{"compound": "orthorhombic In2SiS4", "space_group": "#23", "method": "r2SCAN+rVV10", "density-of-states mass of the electrons [mₑ]": 2.31, "electron mass in the lightest direction [mₑ]": 0.56, "electron mass in the heaviest direction [mₑ]": 1.25, "electrons' distance to the next band at their edge [eV]": 1.31, "density-of-states mass of the holes [mₑ]": 2.21, "hole mass in the lightest direction [mₑ]": 1.08}
{"compound": "orthorhombic BaSiN2", "space_group": "#64", "method": "r2SCAN, averaged at 300 K", "mean hole mass [mₑ]": 0.98}
{"compound": "orthorhombic NaSrBN2", "space_group": "#39", "method": "HSE06 hybrid DFT", "calculated least direct gap [eV]": 3.63}
{"compound": "CaCdSbBr", "space_group": "P-3m1", "method": "a calculation of effective masses (r2SCAN on HSE06+D3's structure, without spin-orbit coupling)", "mean hole mass [mₑ]": 0.63, "density-of-states mass of the electrons [mₑ]": 1.72, "electron mass in the lightest direction [mₑ]": 0.27, "electron mass in the heaviest direction [mₑ]": 4.36, "electrons' distance to the next band at their edge [eV]": 0.78, "density-of-states mass of the holes [mₑ]": 1.66}
{"compound": "ScZrTc4", "space_group": "F-43m", "method": "r2SCAN with the coupling to phonons", "Sommerfeld coefficient γ in r2SCAN [mJ/(mol K²)]": 41.94}
{"compound": "orthorhombic OsSiS", "space_group": "#31", "method": "r2SCAN, of the electrons alone, at long wavelengths", "refractive index": 3.925, "birefringence": 0.384}
{"compound": "trigonal Li2Ti4N5", "space_group": "#164", "method": "DFT (PBEsol)", "volume [Å³/atom]": 9.0}
{"compound": "orthorhombic LiSi2N3", "space_group": "#36", "measured": "band gap = 6.4 eV (powder)", "method": "HSE06 hybrid DFT", "calculated band gap [eV]": 6.51}
{"compound": "monoclinic Hg2MoO4·H2O", "space_group": "#15", "method": "r2SCAN+rVV10", "formation energy [eV/atom]": -1.26}
{"compound": "monoclinic Rb2SnCl4", "space_group": "#12", "method": "HSE06 hybrid DFT", "calculated band gap [eV]": 3.40}
{"compound": "orthorhombic BaMg4P", "space_group": "#63", "method": "r2SCAN meta-GGA", "density [g/cm³]": 3.00, "energy above competing phases [meV/atom]": 123, "cohesive energy [eV/atom]": 2.44, "states at Fermi level [per eV per atom]": 0.48}
{"compound": "triclinic VMoO5(OH)", "space_group": "#1", "method": "r2SCAN meta-GGA", "density [g/cm³]": 3.95, "energy above competing phases [meV/atom]": 32, "cohesive energy [eV/atom]": 5.32}